U2Rh2Sn (P4/mbm): theory against experiment

Lattice constant a
- calculated, DFT (PBEsol): 7.531 Å
- expt.: 7.529 Å
- expt.: 7.534 Å (X-ray diffraction)

Lattice constant c
- calculated, DFT (PBEsol): 3.484 Å
- expt.: 3.635 Å
- expt.: 3.625 Å (X-ray diffraction)

Band gap
- calculated, DFT (PBE): 0.00 eV
- calculated, DFT (LDA): 0.00 eV
- calculated, DFT (PBEsol): 0.00 eV
- calculated, DFT (r2SCAN): 0.00 eV
- expt.: 0 eV (metallic, no gap)